DFT results

Calculations on B2 Ti1 V1 (P4/mmm, no. 123) with DFT-LDA (remark: without LO-TO splitting) yield a highest-frequency Γ mode without LO–TO splitting of 705 cm^-1.
With DFT (PBE), we obtain for α-Sn (at 2 gigapascals) (remark: without LO-TO splitting) a highest-frequency Γ mode without LO–TO splitting of 186 cm^-1. Experimentally, Sn (alpha (diamond cubic), Fd-3m) has a highest zone-centre phonon of 196.7 cm⁻¹ (film, 300 K, Raman mapping).
With MACE-MPA-0 (machine-learned potential), we obtain for Ga1 H1 Sn1 Sr1 (P3m1, no. 156) (remark: without LO-TO splitting) a highest-frequency Γ mode without LO–TO splitting of 1131 cm^-1.
With SevenNet-l3i5 (machine-learned potential), we obtain for omega-Zr (P6/mmm, no. 191) (remark: without LO-TO splitting) a highest-frequency Γ mode without LO–TO splitting of 163 cm^-1.